At the r²SCAN+rVV10 level, Al₃SbTe₆ (P31m) shows a formation enthalpy of -0.4 eV per atom.
According to DFT-r2SCAN, TaAs (tantalum arsenide) (I4₁md) has a cell volume per atom of 17 A^3/atom.
At the r²SCAN+rVV10 level, η-W₃Ni₃C shows a cell volume per atom of 12 A^3/atom.
According to DFT-HSE06, UHfN2 (R-3m) has a formation enthalpy of -1.8 eV per atom.
According to r²SCAN+rVV10, AlAsO₃ (aluminum arsenite) (P2₁/c) has a ρ of 3.66 g/cm3, an energy above the lowest-energy combination of other phases of 75 meV atom⁻¹ and an energy of cohesion of 5.33 eV per atom.
At the DFT-r2SCAN level, LaIrSi₂ (Cmcm) shows a formation enthalpy of -1.0 eV per atom.
According to DFT-PBE, V₉Ir₇ (I4/mmm) has a bulk modulus B of 257 GPa.
At the r²SCAN+rVV10 level, BCl₃ (boron trichloride) (P6₃/m) shows a calculated min. direct gap of 5.34 eV.
According to DFT-PBE, Ti₂O₂(BO₃) (C2/c) has a formation enthalpy of -2.7 eV per atom.
At the DFT-r2SCAN level, Be3SiB2 (Pn-3m) (no spin) shows a modulus of rigidity of 189 GPa and an elastic modulus (E) of 411 GPa.
At the optB86b-vdW level, TaI4Br (C2/m) shows a cell volume per atom of 38 A^3/atom.
According to HSE06+D3, TlSbSe₂ (P2₁/m) has a formation enthalpy of -0.4 eV per atom.
According to r²SCAN+U, K3Mn2Sb3O12 (P1) has a formation enthalpy of -1.9 eV per atom.
According to r²SCAN+rVV10, IrSiAs (Pmn2₁) has a net magnetization of 0.0 μB/atom.
According to r²SCAN+rVV10, Mg₂Al₂SbSe₅ (R3̄m) has a ρ of 4.19 g/cm3, an energy above the lowest-energy combination of other phases of 31 meV atom⁻¹ and an energy of cohesion of 3.81 eV per atom.
At the DFT-r2SCAN level, KCoO₃ (Pm3̄m) shows a ρ of 4.41 g/cm3, an energy of cohesion of 3.81 eV per atom and a DOS(EF) of 0.513 per eV per atom.
According to r²SCAN+rVV10, Be₃N₂ (beryllium nitride) (R3m) has a cell volume per atom of 7 A^3/atom. Experimentally, Be3N2 (Ia-3) has a volume of 6.75 Å³/atom (diffraction).
At the an optimally tuned hybrid (PBE-based) level, berlinite (aluminum phosphate) shows a min. direct gap minus Eg (optimally tuned hybrid DFT) of 0.09 eV, a tuned short-range Fock exchange fraction α of 39.3 % and a second central moment of the Wannier function used in the tuning procedure of 1.26 Å².
At the r²SCAN+rVV10 level, La₂Sb₂AsTe (P4/nmm) shows a ρ of 6.82 g/cm3, an energy above the lowest-energy combination of other phases of 108 meV atom⁻¹, an energy of cohesion of 4.52 eV per atom and a DOS(EF) of 0.64 per eV per atom.
According to DFT-r2SCAN, orthorhombic Ruddlesden–Popper La4310 (Cmce) has a cell volume per atom of 12 A^3/atom. Experimentally, it has a volume of 12.16 Å³/atom (diffraction).
According to DFT-r2SCAN, Pd₃Bi (Pmma) has a ρ of 12.69 g/cm3, an energy above the lowest-energy combination of other phases of -5 meV atom⁻¹, an energy of cohesion of 3.89 eV per atom and a DOS(EF) of 0.43 per eV per atom.
At the DFT-r2SCAN level, Ca2MgPd2 (Immm) shows a cell volume per atom of 23 A^3/atom.
At the r²SCAN+U+rVV10 level, VF₅ (vanadium pentafluoride) (I4/m) shows a cell volume per atom of 12 A^3/atom. Experimentally, VF5 (Pnma) has a volume of 14.16 Å³/atom (diffraction).
According to DFT-HSE06, La₄Sn₂BrCl₃ (P3̄m1) has a calculated band gap of 0.6 eV.